Calculated properties

Compound	Symmetry	Case	experiment	Theory	Remark	Result
CaAgAs	I4/mmm	-	-	PET-OMAD-S (machine-learned potential)	without LO-TO splitting	highest Γ-point phonon frequency 191 cm^-1
In2Ga2SbAs3	R3m	-	-	DFT-PBEsol	-	elastic tensor component C44 26.53 GPa; Poisson's ratio (Voigt–Reuss–Hill average) 0.277; Vickers hardness (empirical model) 4.488 GPa; vL (polycrystal) 4.175 km/s; polycrystalline transverse sound velocity 2.320 km/s; Debye temperature from elastic constants 256.7 K
GaAl3As3Sb	P3m1, trigonal	+1.2% isotropic strain within the (0001) plane	-	DFT-HSE06	-	lowest Γ-point phonon frequency excluding acoustic modes (imaginary reported as negative) 47.93 cm^-1
TaWSe3S	Pm	-	-	rVV10	-	mean density of states in a window of roughly ±0.2 eV centred on EF 0.537 states/eV per atom; Hill shear modulus 31.38 GPa; E_VRH 78.21 GPa; Poisson's ratio (Voigt–Reuss–Hill average) 0.246
CrNi2	Cmcm, orthorhombic	lattice parameters set to WNi2 values	-	DFT-HSE06	-	calculated Eg 0.00 eV
Pb2NbO4	I4/mmm, tetragonal	-	-	PBEsol+DMFT	-	calculated Eg 0.00 eV
ScHfSnN	P-3m1, trigonal	-	-	r2SCAN+SOC	-	mean density of states in a window of roughly ±0.2 eV centred on EF 0.316 states/eV per atom
1T-palladium diselenide	-	at 1 GPa	-	rVV10	-	lowest Γ-point phonon frequency excluding acoustic modes (imaginary reported as negative) 102.0 cm^-1
Ga3AlP4	Pmm2	-	-	DFT (LDA)	doubtful: it includes the strain energy of another functional's geometry	formation energy from the elements -0.46 eV/atom
ZnV2O6 (zinc metavanadate)	Amm2, orthorhombic	-1% isotropic strain within the (001) plane	unstrained ZnV2O6 (C2/m): smallest direct gap 2.6 eV (powder, diffuse reflectance)	DD-r2SCANH	-	calculated minimum direct energy gap 4.443 eV
hexagonal-diamond germanium	-	uniaxial strain ε = +2% along [1-100]	unstrained Ge (4-layer polytype, P63/mmc): highest zone-centre phonon 299 cm⁻¹ (powder, Raman)	DFT-PBEsol	without LO-TO splitting	highest Γ-point phonon frequency 284 cm^-1
Ga3AlN4	I-42m, tetragonal	-4.5% strain along [001], no Poisson relaxation	Ga3AlN4 (alloy, P63mc): band gap 3.95 eV (film, 106 nm, 300 K, spectroscopic ellipsometry)	B1WC	-	calculated Eg 3.78 eV
CuRh2Al	Fm-3m, cubic	-	-	DFT-PBEsol	-	mean density of states in a window of roughly ±0.2 eV centred on EF 0.992 states/eV per atom; mean magnitude of the group velocity on the Fermi surface 3.445 10⁵ m/s
BaHBrCl	Pm	at 4 GPa	-	DFT-HSE06	-	calculated Eg 6.43 eV
TaMo8	I4/mmm, tetragonal	at 3 GPa	-	EAM (force field)	-	lowest Γ-point phonon frequency excluding acoustic modes (imaginary reported as negative) 114.2 cm^-1
Al4N2PSb	Cm, monoclinic	-	-	DFT-r2SCAN	without LO-TO splitting	highest Γ-point phonon frequency 650 cm^-1